With PW91, we obtain for rhombohedral CdMnSe₂ (space group R3m) a maximum site-projected spin moment of 4.236 μB.
With DFT (r2SCAN), we obtain for a neutral Ga-on-Se antisite defect (Ga_Se) in a sheet of gallium monoselenide (36-atom cell) a maximum site-projected spin moment of 0.133 μB.
With DFT (LDA), we obtain for the (112̄0) surface plane of rhombohedral MgNiO₂ (space group R3̄m) (4.5 Å film) a maximum site-projected spin moment of 1.188 μB.
Measurements on Cu2MnSiS4 (Pmn21) find an ordered moment of 4.1 μB (for Mn, give or take 0.1, at 2 K, by neutron diffraction, on a powder). Calculations on wurtzite-stannite Cu₂MnSiS₄ with DFT (LDA) yield a maximum site-projected spin moment of 4.268 μB.
Calculations on the (100) surface of CaMnO3 (space group Pnma) (8.0 Å film) with DFT-PBE (remark: not the ground state) yield a maximum site-projected spin moment of 2.303 μB.
With DFT-PBEsol, we obtain for cubic Rb₂MoAgCl₆ (space group Fm3̄m) a maximum site-projected spin moment of 2.386 μB.
With SCAN, we obtain for LuFeNiB2C (space group I-4m2) a maximum site-projected spin moment of 1.510 μB.
With r2SCAN+rVV10, we obtain for tetragonal VNbO₄ (space group I4₁md) a maximum site-projected spin moment of 1.464 μB.
With DFT-PBEsol, we obtain for Hg at the Li position (Hg_Li) (site 1 of 2) in monoclinic Li₂H₂SeO₅ (space group P2₁) (12.5% Hg) (remark: doubtful) a maximum site-projected spin moment of 0.197 μB.
Experiment gives Mn3Sn (P63/mmc) an ordered moment of 3 μB (for Mn, by neutron diffraction). Calculations on hexagonal Mn₃Sn (space group P6₃/mmc) with DFT-PBEsol yield a maximum site-projected spin moment of 1.642 μB.
Calculations on a two-dimensional (2D) nanosheet of tolbachite (copper dichloride) (space group C2/m) (2 layers) with rSCAN yield a maximum site-projected spin moment of 0.548 μB.
When MnO2 (rutile, P42/mnm) is measured, the ordered moment is 2.34 μB (for Mn, neutron scattering). With PW91, we obtain for tetragonal manganese(IV) oxide (space group P4₂nm) a maximum site-projected spin moment of 2.546 μB.